- cinnabar mercury telluride: DFT (PBE) (remark: without LO-TO splitting) highest phonon wavenumber at q = 0 (without LO–TO splitting) 168 cm^-1 [experiment: HgTe (zinc blende, F-43m): highest zone-centre phonon = 116 cm⁻¹ (film, 1.5 K, resonant Raman scattering)]
- ordered Ge$_{0.75}$Si$_{0.25}$ in P$\bar{4}$m2, +1% uniaxial strain along [001]: DFT (PBEsol) (remark: without LO-TO splitting) highest phonon wavenumber at q = 0 (without LO–TO splitting) 394 cm^-1